- intermetallic RhPd (space group R-3m), ε<sub>biax</sub> = +2.25% in the (0001) plane: PET-MAD-S 1.6 (machine-learned potential) average volume per atom 14.7 A^3/atom
- CuCrO2 (space group R-3m): PBE (remark: not the ground state) average volume per atom 11.2 A^3/atom; vs experimental value: volume 10.91 Å³/atom (diffraction)
- V<sub>2</sub>Sn<sub>2</sub>S<sub>7</sub>Se (space group P3m1), uniaxial [11-20] strain of -2%: PBE+D3(BJ) average volume per atom 19.8 A^3/atom
- tantalum titanium boride TaTiB<sub>2</sub> (space group R-3m): PBE average volume per atom 11.9 A^3/atom